Calculated properties

| compound | space group | system | method | remark | result | expt. |
|---|---|---|---|---|---|---|
| InAlAsSb | Pmm2 | - | PET-OMat-S (machine-learned potential) | without LO-TO splitting | highest zone-center phonon frequency 313 cm⁻¹ | - |
| GeC7 | P-43m | -1% biaxial strain in the (001) plane | PET-MAD-S 1.6+D3(BJ) (machine-learned potential) | - | volume 7.0 Å³ per atom | - |
| CaSrTi2O6 | P4/mmm | - | DFT-PBE | - | calculated band gap 1.90 eV | - |
| CrNbO4 | Cmmm | - | WC | - | density of states within about 0.2 eV of the Fermi level 0.171 states/eV per atom; spin polarisation near the Fermi level 90.56 %; largest spin moment on one atom 2.512 μB | - |
| NbSiC2 | P3m1 | -1% biaxial strain in the (0001) plane | DFT-PBE | - | volume 12.2 Å³ per atom | - |
| Ag2CuAl | P2/m | - | DFT (LDA) | - | calculated band gap 0.00 eV | - |
| HfTaNb2C4 | C2/m | -3% biaxial strain in the (001) plane, other dimensions held | DFT-PBEsol | - | mean distance to the nearest neighbour 2.171 Å; shortest distance from Nb to its first shell of neighbours 2.162 Å; longest distance from Nb to its first shell of neighbours 2.241 Å | - |
| Rh2Sb | Fm-3m | - | DFT (LDA) | - | volume 17.3 Å³ per atom | Rh2Sb (Pnma): volume = 15.89 Å³/atom (diffraction) |
| ThCr2Si2-type CeNi2As2 | - | - | PW91 | doubtful | net magnetic moment 0.06 μB per atom | - |
| SrCaTiSnO6 | Pmmm | at 10 gigapascals | DFT-PBEsol | - | volume 11.8 Å³ per atom | - |
| In3GaTe2Se2 | P3m1 | - | HSE06@PBE | doubtful: a single step from semilocal orbitals may not be sound here | calculated band gap 0.34 eV | - |
| PtNiSi2 | Pmn2_1 | under biaxial strain of +0.8% in the (100) plane | DFT-PBE | - | volume 14.0 Å³ per atom | - |
| Al5InSb6 | P31m | - | DFT-PBEsol | - | hole mass (harmonic mean over directions) 0.180 m_e | - |
| rock-salt ZrC | - | - | DFT-PBE | - | density of states within about 0.2 eV of the Fermi level 0.153 states/eV per atom; mean Fermi velocity 5.581 10⁵ m/s; shear modulus (Hill average) 161.7 GPa; Young's modulus (Hill average) 391.1 GPa; elastic constant C11 459.7 GPa; elastic constant C12 106.7 GPa | shear modulus = 172 GPa (single crystal, 298 K, carbon-deficient, C/Zr 0.94-0.89), Young's modulus = 400 GPa (ceramic, typical value), C11 = 472 GPa (single crystal, 298 K, carbon-deficient, ZrC0.89 to ZrC0.94), C12 = 98.7 GPa (rock salt, single crystal) |
| HfSnGe4Si2O16 | C2/m | - | mBJ | - | mean electron effective mass 0.38 electron masses | - |
| wurtzite AlP | P63mc | +1% biaxial strain in the (0001) plane | DFT-PBEsol | - | energy relative to the unstrained cell 2.356 meV/atom; mean in-plane stress, positive in tension 1.838 GPa | - |